With DFT (r2SCAN), we obtain for bismuth substituting for niobium in lithium lanthanum niobium oxide (Li3LaNb4O12) (Im-3) (1 in every 8 substituted) an a-axis lattice constant of 7.763 angstrom, a ⟨d⟩ from the doped site to its 6 NNs of 2.270 angstrom and a volumetric strain based on volume per atom of 3.345 %.

Calculations on magnesium nickel sulfide (Mg2NiS4) (Imma) with DFT (r2SCAN) yield an a-axis lattice constant of 7.055 angstrom, a b-axis lattice constant of 7.210 angstrom, a c-axis length of 10.39 angstrom, a volumetric mass density of 2.961 g cm⁻³, a mean nearest-neighbor separation of 2.347 angstrom and an average distance between Ni and its 6 nearest neighbours of 2.334 angstrom.

With DFT-PBEsol, we obtain for nickel substituting for cobalt (site 4 of 4) in intermetallic RhCo3 (R-3m) (4.17% Ni doping) an a-axis lattice constant of 2.548 angstrom, a c-axis length of 48.79 angstrom, a ⟨d⟩ from the doped site to its 12 NNs of 2.560 angstrom and a volumetric strain based on volume per atom of -0.025 %.

Calculations on ordered Mg0.5Cd0.5S0.5Se0.5 (Pmc2_1) with DFT (r2SCAN) yield an a-axis lattice constant of 4.199 angstrom, a b-axis lattice constant of 7.223 angstrom, a c-axis length of 6.774 angstrom, a volumetric mass density of 4.005 g cm⁻³, a mean nearest-neighbor separation of 2.503 angstrom and an average distance between Se and its 4 nearest neighbours of 2.609 angstrom.

With DFT (r2SCAN), we obtain for palladium substituting for tin in NiAs-type SnCu (25% Pd doping) an a-axis lattice constant of 4.094 angstrom, a c-axis length of 4.880 angstrom, a ⟨d⟩ from the doped site to its 6 NNs of 2.640 angstrom and a volumetric strain based on volume per atom of -4.738 %.

With hybrid DFT (HSE06), we obtain for Ag2HgSiSTe3 (Cm) an a-axis lattice constant of 9.158 angstrom, a b-axis lattice constant of 8.664 angstrom, a c-axis length of 7.445 angstrom, a volumetric mass density of 5.980 g cm⁻³, a mean nearest-neighbor separation of 2.458 angstrom and a mean nearest-neighbour (NN) separation for silicon of 2.078 angstrom.

Calculations on scandium rhodium zinc germanide (Sc2Rh4ZnGe) (C2/m) with DFT (r2SCAN) yield an a-axis lattice constant of 7.562 angstrom, a b-axis lattice constant of 4.368 angstrom, a c-axis length of 7.566 angstrom, a volumetric mass density of 9.012 g cm⁻³, a mean nearest-neighbor separation of 2.653 angstrom and an average distance between Ge and its 8 nearest neighbours of 2.655 angstrom.

Calculations on silver zinc gallium selenide (AgZnGaSe3) (P1) with hybrid DFT (HSE06) yield an a-axis lattice constant of 13.62 angstrom, a b-axis lattice constant of 4.027 angstrom, a c-axis length of 5.952 angstrom, a volumetric mass density of 5.421 g cm⁻³, a mean nearest-neighbor separation of 2.451 angstrom and an average distance between Ga and its 4 nearest neighbours of 2.438 angstrom.

With DFT-PBEsol, we obtain for ruthenium substituting for silicon (site 3 of 3) in iron silicide (Fe11Si5) (Pm-3m) (1 in every 10 substituted) an a-axis lattice constant of 5.532 angstrom, a ⟨d⟩ from the doped site to its 8 NNs of 2.439 angstrom and a volumetric strain based on volume per atom of 1.643 %.

Calculations on intermetallic PtAuBi6 (C2/m) with DFT (r2SCAN) yield an a-axis lattice constant of 14.14 angstrom, a b-axis lattice constant of 10.01 angstrom and a c-axis length of 10.04 angstrom.

With DFT (r2SCAN), we obtain for strontium copper zinc germanide (SrCuZnGe2) (P4/nmm) an a-axis lattice constant of 4.320 angstrom, a c-axis length of 10.39 angstrom, a volumetric mass density of 6.194 g cm⁻³, a mean nearest-neighbor separation of 2.676 angstrom and a shortest interatomic distance d_min of 2.479 angstrom.

With DFT-PBEsol, we obtain for magnesium lead tin telluride (Mg2PbSnTe4) (P2/m) an a-axis lattice constant of 7.538 angstrom, a b-axis lattice constant of 4.352 angstrom, a c-axis length of 7.547 angstrom, a volumetric mass density of 6.294 g cm⁻³, a mean nearest-neighbor separation of 3.025 angstrom and a β angle of the conventional unit cell of 109.4 °.

Calculations on Ti substituting for Pd in A15 V3Pd (Pm-3n) (1 in 8) with DFT (r2SCAN) yield an a-axis lattice constant of 4.787 angstrom, a ⟨d⟩ from the doped site to its 12 NNs of 2.664 angstrom and a volumetric strain based on volume per atom of 0.400 %.

Calculations on zinc substituting for magnesium (next to 3 Se and 1 Te) in Mg2Cd4Se5Te (P3m1) (1 in every 8 substituted) with DFT (r2SCAN) yield an a-axis lattice constant of 4.341 angstrom, a c-axis length of 21.25 angstrom, a ⟨d⟩ from the doped site to its 4 NNs of 2.569 angstrom and a volumetric strain based on volume per atom of -0.562 %.

With r2SCAN+D3(BJ), we obtain for silver substituting for bismuth (site 2 of 3) in nevskite (BiSe) (P-3m1) (1 in every 18 substituted) an a-axis lattice constant of 4.158 angstrom, a c-axis length of 23.31 angstrom, a ⟨d⟩ from the doped site to its 6 NNs of 2.901 angstrom and a volumetric strain based on volume per atom of -2.923 %.

Measurements on RbBC4N4 (I41/a) find a = 7.135 Å (X-ray diffraction). With DFT (r2SCAN), we obtain for RbBC4N4 (I4_1/a) an a-axis lattice constant of 7.119 angstrom and a c-axis length of 14.63 angstrom.

Calculations on ordered In0.125Ga0.5Al0.375Sb (R3m) with DFT (r2SCAN) yield an a-axis lattice constant of 4.387 angstrom and a c-axis length of 85.94 angstrom.

As measured, K3B6O10Cl (R3m) has a = 10.075, c = 8.864 Å (296 K, diffraction). With hybrid DFT (HSE06), we obtain for K3B6O10Cl (R3m) an a-axis lattice constant of 10.07 angstrom and a c-axis length of 8.978 angstrom.

Calculations on LaScNi4 (F-43m) with DFT (r2SCAN) yield an a-axis lattice constant of 7.092 angstrom.

Calculations on iron substituting for copper (site 4 of 5) in intermetallic CoCu7 (P2/m) (1 in every 28 substituted) with DFT (r2SCAN) yield an a-axis lattice constant of 4.400 angstrom, a b-axis lattice constant of 2.519 angstrom, a c-axis length of 8.392 angstrom, a ⟨d⟩ from the doped site to its 12 NNs of 2.530 angstrom and a volumetric strain based on volume per atom of -0.122 %.

With DFT (r2SCAN), we obtain for iron substituting for niobium in niobium oxide (Nb4O5) (P4_2/nmc) (1 in every 16 substituted) an a-axis lattice constant of 6.631 angstrom, a c-axis length of 4.834 angstrom, a ⟨d⟩ from the doped site to its 5 NNs of 2.188 angstrom and a volumetric strain based on volume per atom of -0.427 %.

With DFT (r2SCAN), we obtain for mercury substituting for aluminum (next to 6 Al, 3 Ta and 3 Ti) in titanium tantalum aluminum carbide (Ti3Ta2Al2C3) (R3m) (1 in every 8 substituted) an a-axis lattice constant of 3.091 angstrom, a c-axis length of 48.89 angstrom, a ⟨d⟩ from the doped site to its 12 NNs of 3.001 angstrom and a volumetric strain based on volume per atom of 0.902 %.

With DFT (r2SCAN), we obtain for chlorine substituting for boron in CuAl2-type Cr2B (1 in every 8 substituted) an a-axis lattice constant of 5.145 angstrom, a c-axis length of 4.304 angstrom, a ⟨d⟩ from the doped site to its 10 NNs of 2.284 angstrom and a volumetric strain based on volume per atom of 2.816 %.

Calculations on CsCaN3O6 (R3) with DFT (r2SCAN) yield an a-axis lattice constant of 7.814 angstrom and a c-axis length of 9.597 angstrom.